Task: estimate the r2SCAN result for Fe4SbB3O10 (space group Cm).
Answer: computed gap between occupied and unoccupied bands at the sampled k-points (may overestimate the band gap, reported as 0 below 0.1 eV) 0.79 eV

When In0.75Ga0.25P (P63mc) is measured, the band gap is 1.6 eV (nanostructure, 10 K, photoluminescence assigned to band-to-band emission).
Q: What does HSE06@PBE give for In3GaP4 (space group P-43m)?
A: The computed energy gap is 1.56 eV.

In experiments on InGaO3 (P63/mmc), the volume is 11.42 Å³/atom (diffraction).
Task: estimate the PBE result for InGaO3 (space group P63/mmc).
Answer: cell volume per atom 12.0 Å³/atom

Q: What does GW (G0W0@PBEsol) give for Al4P3N (space group P-43m)?
A: The computed energy gap is 1.35 eV.

Q: What does PBE give for Ni6AlBi (space group Pmm2)?
A: The cell volume per atom is 12.7 Å³/atom.

Q: What does PBEsol give for rutile zinc(II) fluoride (remark: doubtful)?
A: The hole effective mass (harmonic mean over directions) is 1.582 mₑ.

Q: What does PBEsol give for VSe (space group Cmcm) (at 2 GPa)?
A: The distance from vanadium to the furthest atom in its first coordination sphere is 2.550 angstrom and the relative change in volume ΔV/V_0 is -2.169 %.

Task: estimate the PBE result for AlB2N3 (space group R32).
Answer: cell volume per atom 9.9 Å³/atom